Computed values

intermetallic CoFe [Pm-3m]; SevenNet-0 (machine-learned potential); mean atomic volume: 12 Å³ per atom; vs experimental value: volume 11.66 Å³/atom (diffraction)
ZrCl4 [P2/c]; PET-OMat-S+D3(BJ) (machine-learned potential); mean atomic volume: 28 Å³ per atom; vs experimental value: volume 27.82 Å³/atom (diffraction)
Al5As3Sb2 [Imm2]; PET-MAD-S 1.6 (machine-learned potential); mean atomic volume: 25 Å³ per atom
intermetallic Hf2ZrIn3 [Cmmm]; r²SCAN+SOC; mean atomic volume: 22 Å³ per atom